First-principles data

With DFT-LDA, we obtain for ordered Cd0.5Hg0.5S (P4/mmm) a volume of 19.4 Å³ per atom. Calculations on MgPb3Se2Te2 (Cmmm) with DFT (PBEsol) yield a volume of 29.1 Å³ per atom. With MACE-MPA-0 (machine-learned potential), we obtain for RuCo5Cu2 (Immm) a volume of 11.6 Å³ per atom. Calculations on B2 MgLa (Pm-3m) with TPSS yield a volume of 30.6 Å³ per atom. When it is measured, the volume is 31.29 Å³/atom (diffraction). With DFT (r2SCAN), we obtain for HfTi5Ga2O2 (Amm2) a volume of 13.9 Å³ per atom. Calculations on fluorite-type PtSn2 (Fm-3m) (-0.75% biaxial strain in the (111) plane) with DFT (r2SCAN) yield a volume of 22.6 Å³ per atom. Experimentally, unstrained PtSn2 (Fm-3m) has a volume of 22.19 Å³/atom (diffraction). Calculations on Pb3CdTe4 (Amm2) with r²SCAN+rVV10 yield a volume of 33.0 Å³ per atom. Calculations on BaSr2S3 (C2/c) with MACE-MPA-0 (machine-learned potential) yield a volume of 29.9 Å³ per atom. Calculations on SrMgSn2Se4 (Cmmm) (biaxially strained by +3% in the (100) plane) with DFT-LDA yield a volume of 25.7 Å³ per atom. With SG4, we obtain for Zr2GeC MAX phase (P63/mmc) a volume of 16.1 Å³ per atom. Calculations on ZnHfSe3 (R-3) (under an applied pressure of 6 GPa) with DFT (r2SCAN) yield a volume of 21.3 Å³ per atom. With Tersoff (force field), we obtain for 27H-silicon carbide (P3m1) a volume of 9.8 Å³ per atom. As measured, SiC (R3m) has a volume of 10.33 Å³/atom (diffraction). Calculations on NaSc2SbO6 (R3) with hybrid DFT (HSE06) yield a volume of 12.2 Å³ per atom. Calculations on In2AlBN4 (P-6m2) with DFT (PBEsol) yield a volume of 12.1 Å³ per atom. With PET-OMAD-S (machine-learned potential), we obtain for kesterite Cu2ZnGeTe4 (+1.5% uniaxial deformation along [001]) a volume of 26.9 Å³ per atom. Calculations on ordered GaTe0.5S0.5 (R3m) with PET-MAD-S 1.6+D3(BJ) (machine-learned potential) yield a volume of 25.6 Å³ per atom.